Simulation summary

Compound, Symmetry, Functional, Remark, Result, measured
Na2MnGe2Se6, I4/mcm, MS2, -, unit-cell parameter a 7.806 Å; cell parameter along the c axis 19.014 Å, "a = 7.772, c = 19.077 Å (153 K, diffraction)"
wakefieldite-(Nd) (NdVO4), -, vdW-DF2, -, unit-cell parameter a 7.496 Å; cell parameter along the c axis 6.601 Å, "a = 7.331, c = 6.436 Å (powder)"
orthorhombic BiO(IO3), #29, RPBE, -, unit-cell parameter a 5.957 Å; unit-cell edge length b 11.720 Å; cell parameter along the c axis 6.013 Å, "a = 5.658, b = 11.039, c = 5.748 Å (296 K, diffraction, on the paper's own axes)"
PbBi2S4, Pnma, AM05, it relaxed far from the starting structure, unit-cell parameter a 12.156 Å; unit-cell edge length b 4.018 Å; cell parameter along the c axis 14.707 Å, "a = 11.742, b = 4.081, c = 14.522 Å (diffraction, on the paper's own axes)"
Cu3PS4, Pmn21, RPBE, -, unit-cell parameter a 7.389 Å; unit-cell edge length b 6.432 Å; cell parameter along the c axis 6.155 Å, "a = 7.282, b = 6.339, c = 6.075 Å (diffraction, on the paper's own axes)"
xenotime TmPO4, -, HSEsol, -, unit-cell parameter a 6.760 Å; cell parameter along the c axis 5.902 Å, "a = 6.829, c = 5.98 Å (diffraction)"
tetragonal Zn3As2, #137, PBE+D3, -, unit-cell parameter a 8.299 Å; cell parameter along the c axis 11.667 Å, "a = 8.32, c = 11.76 Å (Zn3P2 type)"
MgCu2-type ScAl2, -, RPBE, -, unit-cell parameter a 7.648 Å, a = 7.58 Å (powder XRD)
karrooite (MgTi2O5), Cmcm, AM05, -, unit-cell parameter a 3.725 Å; unit-cell edge length b 9.720 Å; cell parameter along the c axis 10.020 Å, "a = 3.739, b = 9.719, c = 10.016 Å (powder XRD, on the paper's own axes)"
cotunnite-type SrH2, #62, OFR2, -, unit-cell parameter a 6.288 Å; unit-cell edge length b 3.813 Å; cell parameter along the c axis 7.232 Å, "a = 6.361, b = 3.857, c = 7.303 Å (293 K, diffraction, on the paper's own axes)"
rock salt LuN, -, vdW-DF3-opt2, -, unit-cell parameter a 4.731 Å, a = 4.76 Å
monoclinic NaSmP2S6, #14, HSE, -, unit-cell parameter a 11.926 Å; unit-cell edge length b 7.377 Å; cell parameter along the c axis 11.131 Å; β angle 112.61 degrees, -
Ba3Cr2O8, R-3m, r2SCAN+rVV10, -, unit-cell parameter a 5.706 Å; cell parameter along the c axis 21.327 Å, "a = 5.73, c = 21.368 Å (hexagonal (rhombohedral) high-temperature phase, 200 K, hexagonal setting, neutron powder diffraction)"
C15 GdPt2, -, r2SCAN+D3, -, unit-cell parameter a 7.636 Å, a = 7.577 Å (C15 Cu2Mg type)
barringerite (Fe2P), -, r2SCAN+rVV10, -, unit-cell parameter a 5.770 Å; cell parameter along the c axis 3.392 Å, "a = 5.87, c = 3.45 Å (C22 type)"
α-CaB4O7, -, r²SCAN, -, unit-cell parameter a 7.813 Å; unit-cell edge length b 9.883 Å; cell parameter along the c axis 14.396 Å, -